| crystal | symmetry | system | measured | method | remark | result |
|---|---|---|---|---|---|---|
| monoclinic KO3Cl | - | +2.25% shear strain between [100] and [010] | unstrained KO3Cl (P21/m): highest zone-centre phonon = 982 cm⁻¹ (Raman) | RPBE | without LO-TO splitting | top optical phonon 929 cm-1 |
| SnGe3 | R3m | -1% uniaxial strain along [0001] | - | GFN1-xTB (tight binding) | - | energy relative to the unstrained cell 0.711 meV/atom; uniaxial stress, positive in tension -0.888 GPa |
| WMoO6 | P2_1/m | +2% biaxial strain in the (001) plane | - | rVV10 | - | longest distance from Mo to its first shell of neighbours 2.210 Å; strain normal to the (001) plane -2.821 % |
| PbGe | P6_3/mmc | at 4.5 GPa | - | DFT-LDA | doubtful | mean Fermi velocity 9.287 10⁵ m/s |